According to r²SCAN, TeO2 [P2_12_12_1] has an average volume per atom of 15.7 Å³/atom. Experiment gives it a volume of 15.23 Å³/atom (diffraction).